Calculated properties

vdW-DF-cx run on orthorhombic MgCdZn2O4 (Amm2) finished: volume = 13.7 Å³/atom
WC run on trigonal MnCdSeTe (P3m1) finished: net magnetic moment = 1.22 μB/atom
PET-OMat-S (machine-learned potential) run on tetragonal Ti2Ru3Al3 (P-4m2), -1.6% biaxial strain in the (100) plane finished: energy relative to the unstrained cell = 2.807 meV/atom, mean in-plane stress, positive in tension = -2.141 GPa
LAK run on hexagonal KAu4In6 (P-6m2) finished: formation energy = -0.33 eV/atom
MACE-MPA-0 (machine-learned potential) run on SnSi4Ge5 (R3m) finished: volume = 23.1 Å³/atom
DFT-PBE run on monoclinic AgAu3Cu2Sn2 (Pm), -3% biaxial strain in the (001) plane finished: lattice constant a = 5.343 Å, lattice constant b = 4.126 Å, lattice constant c = 6.819 Å, density = 11.94 g/cm³, mean distance to the nearest neighbour = 2.689 Å, shortest distance from Ag to its first shell of neighbours = 2.674 Å
DFT-PBE run on La4Y2O9 (C2/m), -0.8% biaxial strain in the (001) plane finished: longest distance from La to its first shell of neighbours = 2.660 Å, strain normal to the (001) plane = 1.154 %
PET-OMat-S (machine-learned potential) run on rhombohedral Li4AgInPb2 (R-3m) (remark: without LO-TO splitting) finished: highest zone-center phonon frequency = 303 cm-1
DFT-PBEsol run on monoclinic TaNbN2 (C2/m), +1.5% biaxial strain in the (001) plane finished: longest distance from N to its first shell of neighbours = 2.235 Å, strain normal to the (001) plane = -0.948 %
PBE0 run on rhombohedral In2PAs (R3m) finished: calculated smallest direct gap = 1.208 eV
DFT-PBEsol run on rhombohedral VNb3N4 (R-3m), at 10 GPa finished: change in volume = -2.796 %
DFT-PBE run on rhombohedral Y3LuO6 (R3), +2.4% biaxial strain in the (0001) plane finished: lattice constant a = 5.902 Å, lattice constant c = 14.78 Å, density = 6.007 g/cm³, mean distance to the nearest neighbour = 2.259 Å, shortest distance from Y to its first shell of neighbours = 2.265 Å, longest distance from Y to its first shell of neighbours = 2.375 Å
optB88-vdW run on cubic PdNi (Pm-3m) (remark: doubtful: it includes the strain energy of another functional's geometry) finished: formation energy = 0.08 eV/atom
DFT (LDA) run on ZrIr4Ga (F-43m) finished: volume = 15.8 Å³/atom
PBE+D3(BJ) run on hexagonal NbSSe (P-6m2) finished: volume = 19.9 Å³/atom
DFT (LDA) run on cubic TaNbCo4 (F-43m) finished: net magnetic moment = 0.00 μB/atom
DFT-PBE run on monoclinic Zr2Cr2WRe (C2/m) finished: volume = 16.7 Å³/atom
DFT-PBEsol run on orthorhombic PbTiO3 (Amm2) finished: lowest optical phonon at the zone centre (negative if imaginary) = 53.98 cm⁻¹, mean electronic relative permittivity = 7.545, long-wavelength refractive index (mean over directions) = 2.747; vs measured: PbTiO3 (P4mm): electronic permittivity = 7 (300 K), refractive index = 2.668 (ceramic, at 633 nm, 300 K, ellipsometry)
optB86b-vdW run on tetragonal Mn3Co3GaGe (P4mm) finished: volume = 11.7 Å³/atom
PET-OMat-S (machine-learned potential) run on Lu2SbBi (R-3m) finished: formation energy = -0.85 eV/atom
DFT-PBEsol run on dhcp Al (P6_3/mmc), +2% biaxial strain in the (0001) plane finished: volume = 16.5 Å³/atom; vs measured: unstrained Al (Fm-3m): volume = 16.41 Å³/atom (diffraction)
DFT-PBEsol run on orthorhombic Cu5In (Pmm2) finished: density = 9.082 g/cm³, mean distance to the nearest neighbour = 2.497 Å, lattice constant a = 2.981 Å, lattice constant b = 4.073 Å, lattice constant c = 13.03 Å, mean distance from the Cu site to its 12 nearest neighbours = 2.652 Å
DFT-PBEsol run on rhombohedral AgCuTa2O6 (R32), -0.5% uniaxial strain along [0001] finished: mean transverse strain = 0.178 %
DFT-PBE run on orthorhombic WMoN2 (Pmm2), +1.5% uniaxial strain along [100] finished: density of states within about 0.2 eV of the Fermi level = 0.542 states/eV per atom, mean Fermi velocity = 5.275 10⁵ m/s, energy relative to the unstrained cell = 3.608 meV/atom, uniaxial stress, positive in tension = 7.436 GPa
DFT-PBE run on tetragonal K2NaMnF6 (I4/mmm), +2.4% biaxial strain in the (001) plane finished: largest spin moment on one atom = 3.610 μB, energy relative to the unstrained cell = 3.507 meV/atom, mean in-plane stress, positive in tension = 1.781 GPa
PW91 run on cubic Na3P (Fm-3m) (remark: without LO-TO splitting) finished: highest zone-center phonon frequency = 203 cm-1
PBE+D3(BJ) run on LiAgF2 (R-3m) finished: mean electron effective mass = 1.06 m_e
DFT-PBEsol run on orthorhombic GaAlPBi (Pmm2) finished: density = 5.488 g/cm³, mean distance to the nearest neighbour = 2.491 Å, lattice constant a = 4.146 Å, lattice constant b = 4.148 Å, lattice constant c = 5.924 Å, mean distance from the Bi site to its 4 nearest neighbours = 2.673 Å
optB88-vdW run on GaSe, two-dimensional (2D) nanosheet finished: electron affinity = 4.33 eV
DFT-PBEsol run on orthorhombic GeSiO4 (Cmmm) finished: formation energy = -2.22 eV/atom
DFT-r2SCAN run on tetragonal Pb3ZrSn2O9 (P4mm) (remark: doubtful: it includes the strain energy of another functional's geometry) finished: formation energy = -1.95 eV/atom
HSE06@PBE run on In2Ga2Se3Te, two-dimensional (2D) nanosheet, +3% biaxial strain in its plane finished: calculated band gap = 1.75 eV